Calculated properties

When VSe (P63/mmc) is calculated with DFT-PBEsol (remark: not the ground state), the DOS near E_F (about ±0.2 eV) is 0.964 states/eV per atom, the average v_F is 2.248 10⁵ m/s, the near-E_F spin polarization is 43.16 % and the largest local spin magnetic moment μ_spin is 1.816 μ_B.

We ran DFT-r2SCAN on CsMgAuSe2 (P2/c) (remark: without LO-TO splitting) and found that its maximum zone-center phonon frequency (no LO-TO splitting) is 332 cm-1.

We ran DFT-r2SCAN on Gd3ScO (Pm-3m) (under biaxial strain of -2.4% in the (001) plane) (remark: not the ground state) and found that its volume per atom is 23.8 Å³/atom.

We ran DFT-r2SCAN on Pb3CdSn2Se6 (Amm2) and found that its DOS near E_F (about ±0.4 eV) is 0.034 states/eV per atom.

We ran DFT-r2SCAN on MgRh3B (Amm2) and found that its formation energy from the elements is -0.40 eV atom⁻¹.

When SrPdCu2 (R-3m) is calculated with sX-LDA, the average v_F is 7.635 10⁵ m/s.

We ran DFT-r2SCAN on ordered In0.5Ga0.5N (I-42d) and found that its calculated direct gap E_g,dir is 0.770 eV. In experiments on In0.5Ga0.5N (alloy, wurtzite, P63mc), the band gap is 1.75 eV (film, 295 K, optical absorption).

When SrZrN2 (R-3m) is calculated with DFT-r2SCAN, the theoretical density is 5.875 g/cm³, the mean NN distance is 2.370 Å, the lattice parameter a is 3.376 Å, the c-axis lattice parameter is 17.77 Å and the average distance from the Zr site to its 6 nearest neighbors is 2.281 Å. In the lab, it shows a = 3.373, c = 17.676 Å (powder X-ray diffraction).

When InGaPSb (Cc) is calculated with DFT-HSE06, the average distance between In and its 4 nearest neighbours is 2.688 Å and the average distance between Ga and its 4 nearest neighbours is 2.522 Å.

We ran mBEEF on VPd2 (Immm) (-2.4% axial strain in the [001] direction) and found that its volume per atom is 13.8 Å³/atom. Experimentally, unstrained VPd2 (Immm) has a volume of 14.18 Å³/atom (diffraction).

When tetragonal perovskite SrSnO3 is calculated with PBEsol+U+D3(BJ)-ATM, the static dielectric constant ε_0 is 18.8. Experiment gives SrSnO3 (perovskite, Pnma) a static permittivity of 18 (ceramic, 293 K, at 1 MHz).

When Hf2C (P-3m1) is calculated with optB88-vdW, the calculated bandgap is 0.00 eV.

When CdIr2Ge2 (I4/mmm) is calculated with MACE-MPA-0 (machine-learned potential), the volume per atom is 17.8 Å³/atom.

When ScRhPtAu (Pmmm) is calculated with DFT-r2SCAN, the DOS near E_F (about ±0.2 eV) is 0.747 states/eV per atom and the average v_F is 3.506 10⁵ m/s.

When TaMoC2 (R3m) is calculated with SevenNet-0 (machine-learned potential), the shear modulus (VRH average) is 90.49 GPa, the Young's modulus (Voigt–Reuss–Hill average) is 248.1 GPa, the C11 is 447.3 GPa, the C12 is 231.0 GPa, the C13 is 264.5 GPa and the C33 is 471.3 GPa.

We ran optPBE-vdW on CeSn3O8 (Pm-3m) (remark: doubtful: the cell and its end members may not have kept one structure) and found that its formation energy referenced to the Fm-3m phases of CeO2 and SnO2 is 89.78 meV per atom.